## W2MoS5Te (space group Cm, No. 8)
MS1 results
remark: doubtful
electron effective mass: 0.68 m_0

## α-Li2O, +4.5% axial strain in the [001] direction
PBEsol+D3(BJ) results
atomic volume: 8 A^3/atom
lab value: unstrained Li2O (Fm-3m): volume = 8.26 Å³/atom (diffraction)